ordered GeS1.5Se0.5 (space group No. 8), substitutional tellurium on the selenium site, on 1 of 6 sublattice sites / vdW-DF3-opt2 / computed widest gap near the Fermi level 1.288 eV / computed gap between filled and empty levels 1.288 eV
Sr2SnO4 (space group No. 138), substitutional iron on the tin site, on 1 of 4 sublattice sites / TASK (remark: doubtful) / computed widest gap near the Fermi level 0.723 eV; vs measured: undoped Sr2SnO4 (Cmce): optical gap 4.6 eV (roughly, at an unstated temperature, by optical absorption)
WMo3SSe7 (space group No. 6) / rVV10 / computed widest gap near the Fermi level 0.798 eV / computed gap between filled and empty levels 0.798 eV
LiTaCoAl (space group No. 216), neutral antisite lithium on the tantalum sublattice, simulation box of 32 atoms / vdW-DF2 (remark: doubtful: the moment doesn't fit the electron count, so bands are partly filled on this k-mesh) / computed widest gap near the Fermi level 0.729 eV / computed gap between filled and empty levels 0.000 eV
Ruddlesden–Popper Sr3Ti2O7 (space group I4/mmm), Se substituting for O (site 1 of 3), 1 in 28 / HISS / computed widest gap near the Fermi level 3.169 eV / computed gap between filled and empty levels 3.169 eV; vs measured: undoped Sr3Ti2O7 (layered perovskite, I4/mmm): band gap 3.2 eV
ScBi3S6 (space group R-3) / MS1 / computed widest gap near the Fermi level 1.975 eV / computed gap between filled and empty levels 1.975 eV
Mg2Pb3S5 (space group No. 12), neutral lead vacancy (site 2 of 2), simulation box of 40 atoms / LAK / computed widest gap near the Fermi level 1.022 eV / computed gap between filled and empty levels 0.000 eV
kesterite-type Cu2ZnGeS4, substitutional calcium on the zinc site, on 1 of 5 sublattice sites / HSE06 hybrid DFT / computed widest gap near the Fermi level 2.021 eV / computed gap between filled and empty levels 2.021 eV; vs measured: undoped Cu2ZnGeS4 (I-4): band gap 2.11 eV (10 K, optical transmission)
hexagonal WSi2, substitutional tin on the silicon site, doped with 2.78% tin / HISS / computed widest gap near the Fermi level 0.467 eV / computed gap between filled and empty levels 0.467 eV; vs measured: WSi2 (hexagonal, P6222): band gap 0.4 eV (film, resistivity vs temperature)
Hg3Zn4Te7 (space group No. 8) / r2SCAN meta-GGA / computed widest gap near the Fermi level 0.477 eV / computed gap between filled and empty levels 0.477 eV
Ga2Al2AsSb3 (space group Pmm2), neutral Sb-on-As antisite, 32-atom cell / CAM-B3LYP / computed widest gap near the Fermi level 3.193 eV / computed gap between filled and empty levels 3.193 eV
Cs2PoBr6 (space group No. 225), substitutional bismuth on the polonium site, on 1 of 4 sublattice sites / HSE06 hybrid DFT / computed widest gap near the Fermi level 2.764 eV / computed gap between filled and empty levels 0.000 eV
KNaMg2P2 (space group No. 99), neutral phosphorus vacancy (site 1 of 2), simulation box of 24 atoms / HISS (remark: doubtful: the k-mesh, or the interpolation on it, may be too coarse) / computed widest gap near the Fermi level 0.914 eV / net spin moment of the cell 0.500 μB / largest spin moment on one atom 0.025 μB
PH4I (space group No. 129), substitutional arsenic on the phosphorus site, on 1 of 8 sublattice sites / rVV10 / computed widest gap near the Fermi level 3.544 eV / computed gap between filled and empty levels 3.544 eV
GaAl4PAs4 (space group No. 1), substitutional silicon on the arsenic site (site 4 of 4), on 1 of 12 sublattice sites / HSE06 hybrid DFT / computed widest gap near the Fermi level 1.762 eV / computed gap between filled and empty levels 0.000 eV
In2Ga2Al3N7 (space group No. 160) / r2SCAN meta-GGA / computed widest gap near the Fermi level 1.170 eV / computed gap between filled and empty levels 1.170 eV
RbSn2Cl5 (space group No. 140), substitutional gallium on the tin site, doped with 25% gallium / r2SCAN meta-GGA / computed widest gap near the Fermi level 1.608 eV / computed gap between filled and empty levels 1.291 eV
Cu2CdSiS4 (space group No. 31), substitutional vanadium on the silicon site, on 1 of 4 sublattice sites / HSE06 hybrid DFT (remark: doubtful) / computed widest gap near the Fermi level 1.273 eV; vs measured: undoped Cu2CdSiS4 (orthorhombic, Pmn21): band gap 2.45 eV
In2Ga2P3As (space group No. 38), neutral phosphorus vacancy (site 2 of 2), simulation box of 32 atoms / B1WC / computed widest gap near the Fermi level 0.823 eV / computed gap between filled and empty levels 0.000 eV
orthorhombic MgSiN2, substitutional iridium on the silicon site, on 1 of 8 sublattice sites / DFT (PBEsol) (remark: doubtful) / computed widest gap near the Fermi level 0.881 eV; vs measured: undoped MgSiN2 (Pna21): band gap 5.6 eV (X-ray emission and absorption)
ScGaAl4N6 (space group No. 156) / HSE06 hybrid DFT / computed widest gap near the Fermi level 4.043 eV / computed gap between filled and empty levels 4.043 eV
BS2 (space group No. 14), substitutional gallium on the boron site (site 1 of 2), on 1 of 16 sublattice sites / PBE0 / computed widest gap near the Fermi level 4.000 eV / computed gap between filled and empty levels 4.000 eV
WZ InP, substitutional tellurium on the indium site, on 1 of 24 sublattice sites / DFT (PBEsol) (remark: doubtful: the moment doesn't fit the electron count, so bands are partly filled on this k-mesh) / computed widest gap near the Fermi level 0.264 eV / computed gap between filled and empty levels 0.000 eV; vs measured: InP (P63mc): band gap 1.42 eV (nanostructure, 300 K, photoluminescence)
Rh2O3(II)-type Al2O3 / N12-SX / computed widest gap near the Fermi level 8.069 eV / computed gap between filled and empty levels 8.069 eV; vs measured: Al2O3 (phase not stated): band gap 8.85 eV (perpendicular orientation)